Calculated properties

Crystal & Symmetry & System & Theory & Remark & Result & experimental value \\
\hline
IrY2Si & Amm2 & +2% uniaxial strain along [001] & PET-OMat-S (machine-learned potential) & - & E(ε) − E(0) 1.852 meV atom⁻¹; uniaxial stress (+ tensile, − compressive) 1.362 GPa & - \\
Ga2AlAg3O6 & C2/m & -1% uniaxial strain along [001] & MS1 & - & volume 12 Å³/atom & - \\
ZnTaZr & Imma & - & LDA & - & DOS near EF (about ±0.2 eV) 0.969 states/eV per atom & - \\
L12 Pt3Ag & Pm-3m & +2.4% biaxial strain in the (001) plane & HSE06 & - & DOS near EF (about ±0.2 eV) 0.646 states/eV per atom; mean Fermi velocity ⟨vF⟩ 5.404 10⁵ m/s; mean in-plane stress σ∥ (positive = tensile) 3.518 GPa & - \\
Al2CuIrRu2 & F222 & - & HSE06 & - & volume 14 Å³/atom & - \\
InGa5P3Sb3 & P3m1 & - & MACE-MPA-0 (machine-learned potential) & - & isotropic shear modulus μ (Hill approximation) 24.18 GPa; E_VRH 62.65 GPa; C11 84.82 GPa; C12 33.97 GPa; C13 30.82 GPa; C33 100.1 GPa & - \\
Sn2MoHfS8 & C2/m & - & r2SCAN & - & volume 23 Å³/atom & - \\
Y2C3N6 & C2/m & -4.5% biaxial strain in the (001) plane & GLLB-SC & - & computed electronic band gap 4.7 eV & - \\
AlW5 & P4/mmm & on the lattice of Cr5Al & LDA & - & DOS near EF (about ±0.2 eV) 0.716 states/eV per atom & - \\
Ca2SrNSb & P4/mmm & - & PET-OMAD-S+D3(BJ) (machine-learned potential) & - & bulk modulus B 61 GPa & - \\
BeZn2Se2Te & P3m1 & - & MN12-SX & - & computed minimum vertical band gap 2.283 eV & - \\
lithium orthoniobate & I4/mmm & +1.5% biaxial strain in the (110) plane & PBEsol & without LO-TO splitting & maximum zone-center phonon frequency (no LO-TO splitting) 679 cm⁻¹ & - \\
InPO4 & I-4 & - & HSE06+BSE & - & binding energy E_bind of the lowest momentum-direct exciton 1.620 eV; lowest bright exciton energy 4.316 eV; RI at 589 nm (incl. excitons) 1.633 & InPO4 (orthorhombic, Cmcm): refractive index 1.623 (greatest principal value) \\
Ga3AlP2As2 & Fmm2 & +1.8% shear strain between [010] and [001] & r2SCAN & without LO-TO splitting & maximum zone-center phonon frequency (no LO-TO splitting) 418 cm⁻¹ & - \\
Cd2Li2Cs2Se3S & C2 & - & r2SCAN & - & formation energy -1.3 eV atom⁻¹ & - \\
ordered Cs1.5Rb0.5Te & P-4m2 & +1.5% biaxial strain in the (001) plane & HSE06 & without LO-TO splitting & maximum zone-center phonon frequency (no LO-TO splitting) 74 cm⁻¹ & - \\
beta-gold monoselenide & C2/m & +0.5% uniaxial strain along [001] & rev-vdW-DF2 & - & computed electronic band gap 0.0 eV & unstrained AuSe (β, C2/m): band gap 0.7 eV (bulk) \\
Cd4SSeTe2 & I-42m & - & HSE12+SOC & - & computed minimum vertical band gap 1.365 eV & - \\
Ni2HfSi2 & I4/mmm & - & HISS & - & volume 13 Å³/atom & - \\
ordered Cd0.4Hg0.6Te & R3m & - & r2SCAN+D3(BJ)-ATM+SOC & - & formation energy -0.3 eV atom⁻¹ & - \\
BiLiKRb & P2_1/m & - & MACE-MPA-0 (machine-learned potential) & - & formation energy -0.4 eV atom⁻¹ & - \\
ordered Rb2S0.5Te0.5 & R-3m & - & PBEsol & - & C33 23.51 GPa; C44 7.41 GPa; Poisson's ratio from the Hill-averaged bulk and shear moduli 0.317; isotropic aggregate VP 2.693 km s⁻¹; polycrystalline shear wave velocity 1.393 km s⁻¹; Debye temperature from elastic wave velocities 131.8 K & - \\
AlZn2PdPt2Ti3 & Amm2 & - & r2SCAN & - & DOS near EF (about ±0.2 eV) 0.585 states/eV per atom & - \\
manganese aluminum boride MAB phase & - & +2% uniaxial strain along [100], other dimensions held & LDA & - & computed electronic band gap 0.0 eV & unstrained Mn2AlB2 (Cmmm): band gap 0 eV (metallic, no gap) \\
TiCu3 & Fm-3m & - & r2SCAN-L & - & formation energy -0.1 eV atom⁻¹ & - \\
Nb2CuCS2 & P3m1 & at 2.5 GPa & AM05 & - & DOS near EF (about ±0.2 eV) 0.277 states/eV per atom & - \\
Al6TiLu & P-6m2 & - & optB86b-vdW & - & DOS near EF (about ±0.2 eV) 0.506 states/eV per atom & - \\
CsCl-type IrSc & - & - & PBEsol & - & isotropic shear modulus μ (Hill approximation) 55.58 GPa; E_VRH 151.5 GPa; C11 219.4 GPa; C12 166.4 GPa; C44 90.79 GPa; Poisson's ratio from the Hill-averaged bulk and shear moduli 0.363 & - \\
TiPt6Pd & P4/mmm & at 15 GPa & PBEsol & without LO-TO splitting & maximum zone-center phonon frequency (no LO-TO splitting) 231 cm⁻¹ & - \\
GaZn2Y3 & P-3m1 & - & BEEF-vdW & - & DOS near EF (about ±0.2 eV) 0.923 states/eV per atom & - \\
BiRhSe & P2_13 & - & HSE06 & - & computed electronic band gap 0.7 eV & - \\
CuSrGe & P-6m2 & - & PBEsol & - & formation energy -0.4 eV atom⁻¹ & - \\